First-principles data

According to AM05, In2Pd [P4/mmm, tetragonal] has an atomic volume of 20.8 Å³ per atom.

According to PBEsol, ordered ZrGe0.5Si0.5O4 [I-4, tetragonal] has an atomic volume of 10.1 Å³ per atom.

According to LDA, SnS2 [I-42d, tetragonal] (remark: doubtful: it relaxed to a cell whose proportions differ from the given one's by over 8%) has an atomic volume of 25.1 Å³ per atom.

At the PET-OMat-S+D3(BJ) (machine-learned potential) level, 1T-HfSe2 shows an atomic volume of 24.3 Å³ per atom.

As measured, WSe2 (P63/mmc) has a volume of 20.15 Å³/atom (diffraction). At the optB88-vdW level, 3R-WSe2 [R3m] shows an atomic volume of 21.5 Å³ per atom.

At the vdW-DF3-opt1 level, Al2Pt2Ir [P-3m1, trigonal] shows an atomic volume of 15.2 Å³ per atom.

According to SCAN, Ag3Pt [Pm-3m, cubic] has an atomic volume of 16.4 Å³ per atom.

At the PBEsol level, ordered TiRh2Si0.5Ge0.5 [Cmmm, orthorhombic] ((001) plane strained biaxially by +1.5%) shows an atomic volume of 13.9 Å³ per atom.

According to SCAN+rVV10, RuNb2 [P-3m1, trigonal] has an atomic volume of 16.2 Å³ per atom.

According to LDA, HfAuLi2 [F-43m] has an atomic volume of 15.7 Å³ per atom.

At the PET-MAD-S 1.6 (machine-learned potential) level, Ga3N2As [P3m1, trigonal] ((10-10) plane strained biaxially by -1%) shows an atomic volume of 14.4 Å³ per atom.

At the PET-MAD-S 1.6 (machine-learned potential) level, β-Sn3N4 shows an atomic volume of 16.8 Å³ per atom.